{"formula": "rhombohedral KB2NbO6", "sg": "R-3", "xc": "PBEsol", "bulk modulus B [GPa]": 52}
{"formula": "tetragonal VGeAs", "sg": "I4mm", "xc": "r2SCAN", "remark": "without LO-TO splitting", "highest optical phonon frequency at Γ [cm⁻¹]": 246}
{"formula": "monoclinic gallium(III) sulfide", "sg": "Cc", "case": "pressurized to 2 GPa", "xc": "PBEsol", "static k value": 10.7, "experiment": "Ga2S3 (γ, F-43m) at ambient pressure: static permittivity 7.5 (298 K, infrared reflectivity)"}
{"formula": "orthorhombic VNiIrPt", "sg": "Pmmm", "xc": "r2SCAN", "magnetization M [μB per atom]": 0.33}
{"formula": "cubic SrCaSc4O8", "sg": "F-43m", "case": "biaxial ε_∥ = +1.5%, (110) plane", "xc": "r2SCANh", "calculated E_g (direct) [eV]": 5.370}
{"formula": "tetragonal lithium thiogallate", "sg": "I-42d", "case": "in the LiAlS2 lattice", "xc": "r2SCAN", "remark": "without LO-TO splitting", "highest optical phonon frequency at Γ [cm⁻¹]": 385}
{"formula": "SiBr3", "sg": "R-3", "case": "at 3 GPa", "xc": "HSE06+D3", "calculated band gap [eV]": 5.13}
{"formula": "tetragonal osmium tetroxide", "sg": "I-42m", "xc": "r2SCAN+D3(BJ)", "lowest zone-center optical phonon frequency (negative if imaginary) [cm⁻¹]": 106.9}
{"formula": "cubic Na3TeF", "sg": "Pm-3m", "case": "ε = +3.6% along [111], all other strain components zero", "xc": "PBEsol", "static k value": 12.1}
{"formula": "La3Y3Zn3AlGa2", "sg": "Imm2", "xc": "PBEsol", "bulk modulus B [GPa]": 61}
{"formula": "NbRhCo2Ni2", "sg": "Imm2", "xc": "r2SCAN+rVV10", "magnetization M [μB per atom]": 0.73}
{"formula": "hexagonal Ta2ZrN3", "sg": "P63/mmc", "case": "in the Ta2NbN3 lattice", "xc": "PBEsol", "phonon-limited basal-plane resistivity at 300 K [μΩ cm]": 12.82, "phonon contribution to the c-axis resistivity at 300 K [μΩ cm]": 42.74, "electron-phonon mass enhancement parameter λ": 0.419, "electron MFP at 300 K [nm]": 8.391}
{"formula": "monoclinic AgCuGa2Te3S", "sg": "Cm", "xc": "HSE06", "calculated E_g (direct) [eV]": 0.609}
{"formula": "CdPbBi2", "sg": "I-42d", "xc": "PBEsol", "DOS near E_F (about ±0.4 eV) [states/eV per atom]": 0.280, "largest normal-mode wavenumber at the simulation cell's Brillouin-zone center [cm⁻¹]": 131.7}
{"formula": "monoclinic ScBr2Cl", "sg": "C2/m", "xc": "HSE06+D3", "calculated band gap [eV]": 4.36}
{"formula": "orthorhombic lead hafnate", "sg": "Ima2", "xc": "SevenNet-0 (machine-learned potential)", "volume per atom [Å3/atom]": 15.7, "experiment": "PbHfO3 (Pbam): volume 14.10 Å³/atom (100 K, diffraction)"}
{"formula": "Hf2TiSiO8", "sg": "I-4m2", "case": "at 3 GPa", "xc": "DD-r2SCANH", "calculated band gap [eV]": 6.60}
{"formula": "TlInS", "sg": "Cmcm", "xc": "PET-OMAD-S (machine-learned potential)", "lowest zone-center optical phonon frequency (negative if imaginary) [cm⁻¹]": 29.81}
{"formula": "rhombohedral ordered Hg0.4Zn0.6S", "sg": "R3m", "xc": "LDA", "E_f [eV per atom]": -0.56}
{"formula": "orthorhombic ordered W0.25Mo0.75Te2", "sg": "Imm2", "case": "biaxial ε_∥ = +3%, (010) plane", "xc": "HSE06", "calculated band gap [eV]": 0.79}
{"formula": "L12 lanthanum tristannide", "xc": "PBEsol", "avg. Fermi velocity v_F [10⁵ m/s]": 6.215, "Drude ħω_p (rms average over x, y and z) [eV]": 7.087, "direction-averaged ρλ [10⁻¹⁶ Ω m²]": 9.324}
{"formula": "orthorhombic silver aluminum sulfide", "sg": "Pna21", "xc": "r2SCAN+D4", "lowest zone-center optical phonon frequency (negative if imaginary) [cm⁻¹]": 35.95, "mean electronic dielectric constant ε_∞": 5.250, "mean long-wavelength refractive index": 2.291, "experiment": "AgAlS2 (chalcopyrite, I-42d): refractive index 2.3"}
{"formula": "trigonal Sr2CaTe3", "sg": "P-3m1", "xc": "PET-OMAD-S (machine-learned potential)", "bulk modulus B [GPa]": 36}
{"formula": "tetragonal CdZn2STe2", "sg": "I-4m2", "case": "-3% uniaxial strain parallel to [001]", "xc": "HSE06", "remark": "without LO-TO splitting", "highest optical phonon frequency at Γ [cm⁻¹]": 252}